DFT results

Calculations on Ga₂Gd₃Rh₂ [Pbcm, no. 57] with PBE+U yield an average volume per atom of 21.8 Å³ per atom.

With Stillinger-Weber (force field), we obtain for HgSe₆Zn₅ [Pm, no. 6] an average volume per atom of 23.6 Å³ per atom.

With PBEsol, we obtain for B2 AuZn [Pm-3m] an average volume per atom of 15.3 Å³ per atom. When it is measured, the volume is 15.48 Å³/atom (diffraction).

Calculations on Al₄Bi₃GaO₁₂ [R3, no. 146] with SevenNet-l3i5 (machine-learned potential) yield an average volume per atom of 10.9 Å³ per atom.

Calculations on C₂NbTa [Imm2, no. 44] with MACE-MPA-0 (machine-learned potential) yield an average volume per atom of 11.7 Å³ per atom.

With SevenNet-l3i5 (machine-learned potential), we obtain for ScAlBN3 [P3m1] an average volume per atom of 10.3 Å³ per atom.

Calculations on Ge₂Ru [Cmce, no. 64] (-1% (001) biaxial strain) with r2SCAN yield an average volume per atom of 16.1 Å³ per atom.

With PBE, we obtain for Mo₃W [R3̄m, no. 166] an average volume per atom of 15.8 Å³ per atom.

Calculations on CoNi₂Pd [F4̄3m, no. 216] with PBE yield an average volume per atom of 12.3 Å³ per atom.

Calculations on Nb₃P₅Ta₂ [R3̄m, no. 166] with r2SCAN yield an average volume per atom of 16.3 Å³ per atom.

Calculations on CoNiRuSi₆ [P3m1, no. 156] (-0.75% axial strain in the [0001] direction) with PET-OMat-S (machine-learned potential) yield an average volume per atom of 13.8 Å³ per atom.

With LDA, we obtain for Ag₂GeS₄Zn [I4̄, no. 82] (-1.5% (001) biaxial strain) an average volume per atom of 20.0 Å³ per atom.

With r2SCAN, we obtain for Hf₂MgO₅ [Cmcm, no. 63] (-2.4% axial strain in the [010] direction) an average volume per atom of 13.0 Å³ per atom.

With PET-OMat-S (machine-learned potential), we obtain for Cu₅La₂Ni₅ [Amm2, no. 38] an average volume per atom of 14.9 Å³ per atom.

With PW91, we obtain for WMn2Al [Fm-3m] an average volume per atom of 12.8 Å³ per atom.

With SevenNet-0 (machine-learned potential), we obtain for Se₄VZr [Pc, no. 7] (-1.2% (001) biaxial strain) an average volume per atom of 21.6 Å³ per atom.